DFT results

Formula & Space group & Case & Method & Remark & Result & experiment \\
\hline
Ta$_2$VTiSi$_4$ & Pmm2, orthorhombic & applied [010]–[001] shear of +6.75% & SCAN & - & density of states within about 0.2 eV of the Fermi energy 0.443 states/eV per atom & - \\
cubic RbPbBr$_3$ & Pm$\bar{3}$m, cubic & at 4 GPa & PBE & - & lattice constant a 5.692 angstrom; volumetric mass density 4.794 g/cc; average distance from each atom to its closest neighbor 3.082 angstrom; shortest Rb–neighbor distance in the first coordination shell 4.025 angstrom; first-shell Rb bond distance (max.) 4.025 angstrom; volumetric change -13.95 % & - \\
LaAg$_2$In & Fm$\bar{3}$m, cubic & -1.5% biaxial strain parallel to (110) & PBEsol & - & mean atomic volume 22 Å^3/atom & unstrained LaAg2In (Fm-3m): volume = 22.90 Å³/atom (diffraction) \\
MgCuO2 & P-6m2 & +1% biaxial strain in the (0001) plane & r²SCAN & doubtful: the k-mesh, or the interpolation on it, may be too coarse & average distance from each atom to its closest neighbor 2.021 angstrom; shortest Cu–neighbor distance in the first coordination shell 2.021 angstrom; first-shell Cu bond distance (max.) 2.044 angstrom & - \\
ZrMoN2 & P-6m2 & at 2.5 GPa & WC & - & density of states within about 0.2 eV of the Fermi energy 0.520 states/eV per atom; Fermi velocity averaged over the Fermi surface 2.728 10⁵ m/s & - \\
YSc$_2$InN$_4$ & P4mm, tetragonal & -2.25% biaxial strain parallel to (001) & PBEsol & - & minimum optical phonon frequency ω$_{min}$ at the Γ point (imaginary modes negative) 106.7 cm^-1 & - \\
HfZrS2Se2 & Pm & +0.8% uniaxial strain along [010] & PET-OMat-S+D3(BJ) (machine-learned potential) & - & mean atomic volume 23 Å^3/atom & - \\
Dy$_5$Fe$_2$B$_7$ & Cmmm, orthorhombic & - & PBE & - & enthalpy of formation -0.1 eV/atom & - \\
rock-salt NiO & - & - & LDA & not the ground state & density of states within about 0.4 eV of the Fermi energy 1.270 states/eV per atom; spin polarization near E$_F$ -26.42 %; largest local magnetic moment (spin contribution) 0.443 μ_B & ordered moment = 1.77 μB (for Ni) \\
HfSnS$_4$ & Pmmn, orthorhombic & - & PBEsol & - & volumetric mass density 4.987 g/cc; average distance from each atom to its closest neighbor 2.466 angstrom; lattice constant a 3.636 angstrom; unit cell dimension b 4.941 angstrom; unit-cell parameter c 15.77 angstrom; ⟨d$_{NN}$⟩ (Sn site, 4-fold coordination) 2.507 angstrom & - \\
ThCoGa$_4$ & Cmcm, orthorhombic & -4.5% uniaxial deformation along [001] & r²SCAN & - & mean atomic volume 17 Å^3/atom & - \\
W$_2$MoS$_6$ & - & ultrathin sheet & PBE & - & theoretical E$_{gap}$ 1.9 eV & - \\